## Bi₂O₆Pb in P4₂/mnm
r²SCAN results
magnetic moment: 0.00 Bohr magnetons per atom

## B₆Nb₂Tm in P6/mmm
r²SCAN results
atomic volume: 9.8 Å^3/atom

## ordered Sr₀.₇₅Ca₀.₂₅O in Cmmm
HSE results
calculated minimum direct band gap: 4.84 eV

## GePdTe₄ in P2/m
HSE results
calculated band gap: 0.00 eV

## CaRhZn₂ in Pnma, neutral Zn monovacancy, zinc chemical potential at its upper limit
r²SCAN results
formation enthalpy: 1.42 eV

## YNi4In6 in I-42m
r²SCAN results
magnetic moment: 0.00 Bohr magnetons per atom

## Rh₃Sm₂Zn(123̄2) surface in R3̄m
r²SCAN results
surface energy γ: 1.56 J/m2

## Bi₂₅O₃₈ in P1
r²SCAN+rVV10 results
E_f: -1.30 eV per atom

## NaCl-type LaSb(100) surface
RPA, on RPBE's structures results
ΔE_ads of OH at the RPA level: -0.08 eV

## OZn
DD-RSH-CAM with spin-orbit coupling results
calculated band gap: 3.92 eV
measured: band gap = 3.37 eV (powder, 10 K, photoluminescence)

## O₈SrZn₇ in P3m1
r²SCAN results
shear modulus: 32 GPa
E: 90 GPa

## AgAlHg₂Se₄ in I4̄
r²SCAN+rVV10 results
atomic volume: 26.6 Å^3/atom